Simulation summary

r2SCAN gives Pt₃Ru (P4/mmm) a volume per atom of 14.8 Å3/atom.
r2SCAN gives Np₂AsN₂ (P3̄m1) a volume per atom of 17.3 Å3/atom.
r2SCAN gives Fe₂Ta₄N (Fd3̄m) a volume per atom of 14.0 Å3/atom.
r²SCAN+rVV10 predicts that AlInSr₂Te₅ (Cmc2₁) has a volume per atom of 32.8 Å3/atom.
r²SCAN+U+rVV10 predicts that AlCoCl₆ (C2) has a volume per atom of 21.1 Å3/atom.
r²SCAN+U predicts that MnSnO(PO4) (P-1) has a volume per atom of 11.7 Å3/atom.
r2SCAN predicts that BiSn₃Ag₄Ba₂ (P4̄m2) has a volume per atom of 27.5 Å3/atom.
r²SCAN+U gives CrBiO₃ (R3̄c) a volume per atom of 11.6 Å3/atom. In experiments on CrBiO3 (C2/c), the volume is 11.77 Å³/atom (80 K, diffraction).
r²SCAN+U gives PuNa₂O₄ (Pbam) a volume per atom of 13.5 Å3/atom.
r2SCAN predicts that RbCN₅O₃ (P2₁/c) has a volume per atom of 13.9 Å3/atom.
r²SCAN+rVV10 gives NiBiSe (P3m1) a volume per atom of 20.7 Å3/atom.
r2SCAN gives CrInCuS₄ (Imma) a volume per atom of 19.0 Å3/atom.
r²SCAN+U predicts that GaPdCuO₄ (Imma) has a volume per atom of 10.8 Å3/atom.
r2SCAN gives Ce₄N₂SCl (P2/m) a volume per atom of 20.4 Å3/atom.
r2SCAN gives TlSm₂ (Pmmn) a volume per atom of 29.7 Å3/atom. As measured, TlSm2 (P63/mmc) has a volume of 29.11 Å³/atom (diffraction).
r2SCAN predicts that Sn₂RhMg₂ (C2/m) has a volume per atom of 21.4 Å3/atom.
r²SCAN+rVV10 gives Y₆Te₂S (C2/m) a volume per atom of 27.2 Å3/atom.
r²SCAN+U+rVV10 gives NiCl₂·2H₂O (C2/m) a volume per atom of 11.5 Å3/atom.
r²SCAN+rVV10 gives AuCrTe2 (R-3m) a volume per atom of 27.8 Å3/atom.
r²SCAN+rVV10 gives ZnAl2Te4 (P-42m) a volume per atom of 30.2 Å3/atom.
r2SCAN predicts that Cu₃CsO₂ (P3̄m1) has a volume per atom of 21.0 Å3/atom. In experiments on it, the volume is 21.65 Å³/atom (diffraction).
r²SCAN+rVV10 gives Ba2AlSnS5 (Cmc21) a volume per atom of 25.7 Å3/atom.
r2SCAN predicts that Sn₃PdSr₃ (C2/m) has a volume per atom of 30.6 Å3/atom.
r2SCAN gives FrAmS₂O₈ (P1̄) a volume per atom of 18.7 Å3/atom.
r²SCAN+rVV10 gives C24H22N8O8Zn (P-1) a volume per atom of 9.3 Å3/atom.
r2SCAN predicts that RhLiNa₂H₆ (P3̄m1) has a volume per atom of 11.5 Å3/atom.
r2SCAN predicts that YbAsS (Pnma) has a volume per atom of 21.6 Å3/atom.
r2SCAN predicts that Zr₄InN₂S (P6̄m2) has a volume per atom of 16.2 Å3/atom.
r²SCAN+U gives Cs2KMoF6 (Fm-3m) a volume per atom of 19.6 Å3/atom.
r2SCAN gives Ir₂RuNb (P4/mmm) a volume per atom of 14.7 Å3/atom.
r2SCAN gives TaCuBa₂S₅ (Cmc2₁) a volume per atom of 24.0 Å3/atom.
r2SCAN gives Sc₆C₂PS₃ (C2/m) a volume per atom of 16.3 Å3/atom.